First-principles data

When TiNF (F-43m) (on the lattice of HfNF) is calculated with rSCAN, the lowest optical phonon at the zone centre (negative if imaginary) is -94.77 cm⁻¹. When cubic Pd3HgC (Pm-3m, #221) is calculated with MACE-MPA-0 (machine-learned potential), the lowest optical phonon at the zone centre (negative if imaginary) is -101.0 cm⁻¹. When rhombohedral scandium oxide (R-3c, #167) (-3% [1-100] uniaxial strain) is calculated with r2SCAN, the lowest optical phonon at the zone centre (negative if imaginary) is 207.7 cm⁻¹. We ran PBEsol on β-molybdenum digermanide (under 3 GPa) and found that its lowest optical phonon at the zone centre (negative if imaginary) is 200.7 cm⁻¹. When YInB2N4 (Cm) (at 10 GPa) is calculated with r2SCAN+rVV10, the lowest optical phonon at the zone centre (negative if imaginary) is 62.15 cm⁻¹. When orthorhombic Fe3Pt2Ni7 (Pmmm, #47) is calculated with EAM (force field), the lowest optical phonon at the zone centre (negative if imaginary) is 77.36 cm⁻¹. When rhombohedral lithium nitrate (R-3c, #167) (+1% [11-20] uniaxial strain) is calculated with PBEsol, the lowest optical phonon at the zone centre (negative if imaginary) is 128.3 cm⁻¹, the mean electronic relative permittivity is 2.707 and the long-wavelength refractive index (mean over directions) is 1.645. Experimentally, unstrained LiNO3 (R-3c) has a refractive index of 1.435 (at 589 nm, along c). We ran PBEsol on α-quartz silica (P3121, #152) (+2.4% (0001) biaxial strain) and found that its lowest optical phonon at the zone centre (negative if imaginary) is 105.4 cm⁻¹, its mean electronic relative permittivity is 2.421, its long-wavelength refractive index (mean over directions) is 1.556 and its birefringence (extraordinary less ordinary index) is 0.002. When unstrained SiO2 (quartz, P3121) is measured, the refractive index is 1.55 (rounded) and the size of the birefringence is 0.0091 (single crystal, at 589 nm, positive uniaxial). When unstrained SiO2 (α-quartz, P3121) is measured, the electronic permittivity is 2.4. When rhombohedral Mn3CuO4 (R-3m, #166) is calculated with MACE-MPA-0 (machine-learned potential), the lowest optical phonon at the zone centre (negative if imaginary) is -85.86 cm⁻¹. When trigonal Ag2MnN2 (P-3m1, #164) is calculated with SevenNet-l3i5 (machine-learned potential), the lowest optical phonon at the zone centre (negative if imaginary) is -70.85 cm⁻¹. When tetragonal InGaPAs (P-4m2, #115) (+0.75% (001) biaxial strain) is calculated with PET-MAD-S 1.6 (machine-learned potential), the lowest optical phonon at the zone centre (negative if imaginary) is 52.98 cm⁻¹. We ran LDA on monoclinic AgNi2Al3 (P2/m, #10) and found that its lowest optical phonon at the zone centre (negative if imaginary) is 110.5 cm⁻¹. When monoclinic SnGe3Te4 (C2/m, #12) is calculated with PET-MAD-S 1.6 (machine-learned potential), the lowest optical phonon at the zone centre (negative if imaginary) is -82.44 cm⁻¹. We ran PET-OMat-S (machine-learned potential) on orthorhombic PdWS4 (Imma, #74) and found that its lowest optical phonon at the zone centre (negative if imaginary) is -109.1 cm⁻¹. We ran r2SCAN on trigonal rubidium hexafluoroplatinate(IV) (P-3m1, #164) (strained +1.5% in shear between [11-20] and [1-100]) and found that its lowest optical phonon at the zone centre (negative if imaginary) is 75.84 cm⁻¹, its mean electronic relative permittivity is 2.370 and its long-wavelength refractive index (mean over directions) is 1.540. Experiment gives unstrained Rb2PtF6 (P-3m1) a refractive index of 1.541 (single crystal, middle principal value). When CoP6Te2 (P-62m) is calculated with PET-OMat-S (machine-learned potential) (remark: doubtful: it relaxed to a cell whose proportions differ from the given one's by over 8%), the lowest optical phonon at the zone centre (negative if imaginary) is -258.3 cm⁻¹. We ran SevenNet-l3i5 (machine-learned potential) on tetragonal Sr2HfRuO6 (I4/m, #87) and found that its lowest optical phonon at the zone centre (negative if imaginary) is -46.00 cm⁻¹. We ran MACE-MPA-0 (machine-learned potential) on tetragonal W2HfCN2 (I4/mmm, #139) and found that its lowest optical phonon at the zone centre (negative if imaginary) is -27.16 cm⁻¹. When ZnO (F-43m) (+1.8% shear strain between [001] and [110]) is calculated with MACE-MPA-0 (machine-learned potential), the lowest optical phonon at the zone centre (negative if imaginary) is 355.2 cm⁻¹. We ran SevenNet-l3i5 (machine-learned potential) on rhombohedral Ta2VN3 (R32, #155) and found that its lowest optical phonon at the zone centre (negative if imaginary) is 133.1 cm⁻¹. When orthorhombic KScPb2Se6 (Amm2, #38) is calculated with MACE-MPA-0 (machine-learned potential), the lowest optical phonon at the zone centre (negative if imaginary) is -27.10 cm⁻¹. When rhombohedral Zn3InAlO6 (R3m, #160) is calculated with PET-MAD-S 1.6 (machine-learned potential), the lowest optical phonon at the zone centre (negative if imaginary) is 55.01 cm⁻¹. When orthorhombic titanium disilicide (Immm, #71) is calculated with r2SCAN, the lowest optical phonon at the zone centre (negative if imaginary) is 218.4 cm⁻¹. We ran PBE on rock salt tantalum carbide (biaxially strained by -3% in the (001) plane, cell otherwise fixed) and found that its lowest optical phonon at the zone centre (negative if imaginary) is 525.5 cm⁻¹. When a freestanding sheet of titanium diselenide is calculated with PW91, the lowest optical phonon at the zone centre (negative if imaginary) is 105.5 cm⁻¹. We ran PBEsol on a sheet of C (+1.2% biaxial strain in its plane) and found that its lowest optical phonon at the zone centre (negative if imaginary) is 876.1 cm⁻¹. When tetragonal InBN2 (P-4m2, #115) (+1.5% [110] uniaxial strain, lateral dimensions fixed) is calculated with PET-MAD-S 1.6 (machine-learned potential), the lowest optical phonon at the zone centre (negative if imaginary) is 241.4 cm⁻¹. We ran PBEsol on wurtzite lithium bromide (P63mc, #186) (-1.5% [1-100] uniaxial strain) and found that its lowest optical phonon at the zone centre (negative if imaginary) is 38.72 cm⁻¹, its mean electronic relative permittivity is 2.850 and its long-wavelength refractive index (mean over directions) is 1.688. Measurements on unstrained LiBr (Fm-3m) find an electronic permittivity of 3.22 (low temperature) and a refractive index of 1.784 (at 589.3 nm). We ran PBEsol on hexagonal TiHI (P63/mmc, #194) and found that its lowest optical phonon at the zone centre (negative if imaginary) is -283.9 cm⁻¹. When wurtzite magnesium telluride (-0.75% (0001) biaxial strain) is calculated with MACE-MPA-0+D3(BJ) (machine-learned potential), the lowest optical phonon at the zone centre (negative if imaginary) is 31.37 cm⁻¹. When rhombohedral AuCoSn2 (R3, #146) is calculated with PET-OMat-S (machine-learned potential), the lowest optical phonon at the zone centre (negative if imaginary) is 48.59 cm⁻¹. We ran r2SCAN on CuInSe2 (P-4m2) (-1% biaxial strain in the (001) plane) and found that its lowest optical phonon at the zone centre (negative if imaginary) is 39.71 cm⁻¹.